Simulation summary

LDA predicts that Ag3BO3 (R32) (-2.4% uniaxial strain along [0001]) has an atomic volume of 12 Å3/atom. In experiments on unstrained Ag3BO3 (R32), the volume is 13.59 Å³/atom (diffraction).
PBEsol predicts that orthorhombic NiGe (ε_biax = -2.4% in the (100) plane, all other strains zero) has a density of states within about 0.2 eV of the Fermi energy of 0.279 states/eV per atom and a mean biaxial stress (tension positive) of -9.188 GPa.
PBEsol gives MnNi (P-6m2) (remark: not the ground state; doubtful) a density of states within about 0.2 eV of the Fermi energy of 1.512 states/eV per atom and an average band velocity magnitude at EF of 2.681 10⁵ m/s.
PBE predicts that InBi (P4/nmm) (+1.5% biaxial strain parallel to (001)) has an atomic volume of 31 Å3/atom. Measurements on unstrained InBi (P4/nmm) find a volume of 29.88 Å³/atom (diffraction).
PBE predicts that InBiO4 (Cmcm) (remark: doubtful: so small a gap may close between the k-points) has a calculated band gap of 0.1 eV.
SCAN predicts that AgCuAl3 (Cm) (+0.8% uniaxial strain along [100]) has a density of states within about 0.2 eV of the Fermi energy of 0.311 states/eV per atom.
r²SCAN predicts that GaAl2AsSb2 (P3m1) has a direction-averaged hole mass mh (harmonic mean) of 0.162 m₀.
PBE0@PBE predicts that InAl3O6 (C2/m) has a calculated band gap of 5.7 eV.
r2SCAN+D3(BJ)-ATM predicts that SnSTe (P2_1/m) (+3% biaxial strain parallel to (010)) has a density of states within about 0.2 eV of the Fermi energy of 0.236 states/eV per atom.
LDA gives wurtzite ZnS (P6_3mc) an atomic volume of 18 Å3/atom. Experimentally, it has a volume of 19.81 Å³/atom (diffraction).
LDA predicts that CdZnSn2O6 (R3) (+0.75% biaxial strain parallel to (10-10)) (remark: doubtful) has a direction-averaged hole mass mh (harmonic mean) of 2.379 m₀.
PBEsol predicts that La2TaNbO8 (P2) (-0.5% strain applied along the [001] axis) has a direction-averaged hole mass mh (harmonic mean) of 1.845 m₀, a strain energy of 0.219 meV per atom and a uniaxial stress σ (positive in tension) of -0.905 GPa.
PBE predicts that RuSeTe (Pmn21) has an atomic volume of 21 Å3/atom.
r²SCAN gives InGa3Sb4 (R3m) (at 8 GPa) a calculated Eg (direct) of 0.496 eV. Experimentally, Ga0.75In0.25Sb (alloy, F-43m) at ambient pressure has a band gap of 0.5 eV (polycrystal, 300 K, electrical and optical).
PET-OMAD-S (machine-learned potential) gives Al4Sb3As (Amm2) (+1.6% biaxial strain parallel to (001)) an atomic volume of 28 Å3/atom.
PBEsol gives WMoO6 (Cmcm) (-4.5% biaxial strain parallel to (001)) (remark: doubtful) a shortest center-to-vertex distance in the Mo coordination polyhedron of 1.707 Å.
LDA gives ZrSi2Ge3 (I-4m2) an E_f of 0.2 eV atom⁻¹.
PBEsol gives Sc2Ge2O5 (P-3m1) an average electron effective mass of 0.61 m₀.
PBEsol predicts that HfTiVN3 (I4mm) (-0.5% biaxial strain parallel to (001)) has an atomic volume of 10 Å3/atom.
optB88-vdW gives TaBiBr (R3m) (at a pressure of 1 GPa) an atomic volume of 25 Å3/atom.
HSE06 predicts that B3PSb2 (P3m1) has a calculated band gap of 1.0 eV.
PBE gives MnAl3O6 (R3) a total magnetic moment per atom of 0.4 μB/atom.
PBEsol gives Ga2Al2SbAs3 (P-4m2) a calculated Eg (direct) of 0.656 eV.
PBEsol predicts that SiC (Pmma) has an E_f of 0.5 eV atom⁻¹. When SiC (cubic, F-43m) is measured, the formation enthalpy is -65 kJ/mol.